First-principles data

[r2SCAN+rVV10 shifted to the HSE06 gap] Lu2NBr3 [C2/m]: long-wavelength limit of the optical refractive index n∞ = 2.09, electronic contribution to the dielectric constant = 4.36, refractive index n (λ = 589 nm) = 2.15, long-wavelength Δn = 0.065, double refraction for 589 nm light = 0.075, νd = 25
[DFT (r2SCAN)] ordered BaIn0.5Ga2Al1.5 [P-4m2]: per-atom electron population of the occupied Ga(4s) states = 1.2, band center ε_4s − EF of occupied Ga states = -6.45 eV, per-atom electron population of the occupied Ga(4p) states = 2.4, band center ε_4p − EF of occupied Ga states = -2.88 eV, per-atom electron population of the occupied Al(3p) states = 2.2, band center ε_3p − EF of occupied Al states = -3.29 eV
[DFT (r2SCAN)] Rb3YSb2O6 [P-3m1]: electron mass m* in the basal (ab) plane = 0.81 m₀, electron effective mass along [001] = 1.5 m₀
[DFT (r2SCAN)] CeIr2B2 [Fddd]: calculated band gap including spin-orbit coupling = 0.00 eV; vs lab value: band gap 0 eV (a metal, no gap)